VN (Fm-3m): calculated and measured properties

### Band gap
| source | value | notes |
|---|---|---|
| lab | 0 eV | NaCl type, a metal, no gap |
| DFT-LDA | 0.00 eV | calculated |
| PBEsol+U | 0.00 eV | calculated |
| DFT (PBEsol) | 0.00 eV | calculated |
| r2SCAN meta-GGA | 0.00 eV | calculated |

### Lattice constant a
| source | value | notes |
|---|---|---|
| lab | 4.128 Å | NaCl type |
| lab | 4.14 Å | cF8 |
| lab | 4.139 Å | powder |
| lab | 4.1 Å | fcc |
| DFT (PBEsol) | 4.073 Å | calculated |
| DFT-LDA | 4.044 Å | calculated |

### Volume
| source | value | notes |
|---|---|---|
| lab | 8.77 Å³/atom | diffraction |
| lab | 8.79 Å³/atom | diffraction |
| lab | 8.82 Å³/atom | 293 K, diffraction |
| CHGNet 0.3.0 (machine-learned potential) | 8.782 Å³/atom | calculated |
| PET-MAD-S 1.6 (machine-learned potential) | 8.648 Å³/atom | calculated |
| RPBE | 8.937 Å³/atom | calculated |
| DFT (PBE) | 8.735 Å³/atom | calculated |
| r2SCAN meta-GGA | 8.612 Å³/atom | calculated |
| r2SCAN+rVV10 | 8.638 Å³/atom | calculated |
| GFN1-xTB (tight binding) | 8.273 Å³/atom | calculated |
| PBEsol+U | 8.519 Å³/atom | calculated |
| LAK | 8.895 Å³/atom | calculated |
| MACE-MPA-0 (machine-learned potential) | 8.425 Å³/atom | calculated |
| DFT-LDA | 8.265 Å³/atom | calculated |
| DFT (PBEsol) | 8.446 Å³/atom | calculated |

### Shear modulus
| source | value | notes |
|---|---|---|
| lab | 159 GPa | isotropic average |
| lab | 142 GPa | NaCl type |
| DFT-LDA | 189 GPa | calculated |
| DFT (PBE) | 158.5 GPa | calculated |
| CHGNet 0.3.0 (machine-learned potential) | 12.24 GPa | calculated |
| r2SCAN meta-GGA | 176.2 GPa | calculated |
| r2SCAN+rVV10 | 178.8 GPa | calculated |
| PET-OMAD-S (machine-learned potential) | 153.4 GPa | calculated |
| DFT (PBEsol) | 174.8 GPa | calculated |

### Formation energy
| source | value | notes |
|---|---|---|
| lab | -217.3 kJ/mol, or -1.126 eV/atom | formation enthalpy, B1 |
| lab | -217.1 kJ/mol, or -1.125 eV/atom | formation enthalpy, cubic, 298 K |
| DFT (PBEsol) | -1.166 eV/atom | calculated |
| LAK | -1.084 eV/atom | calculated |
| r2SCAN meta-GGA | -1.162 eV/atom | calculated |
| DFT (PBE) | -1.052 eV/atom | calculated |

### Young's modulus
| source | value | notes |
|---|---|---|
| lab | 357 GPa | NaCl type |
| lab | 380 GPa | cubic, 298 K |
| DFT (PBEsol) | 448.6 GPa | calculated |
| r2SCAN+rVV10 | 457.5 GPa | calculated |
| CHGNet 0.3.0 (machine-learned potential) | 36.06 GPa | calculated |
| r2SCAN meta-GGA | 450.3 GPa | calculated |
| DFT-LDA | 484.1 GPa | calculated |
| PET-OMAD-S (machine-learned potential) | 397.1 GPa | calculated |
| DFT (PBE) | 407.1 GPa | calculated |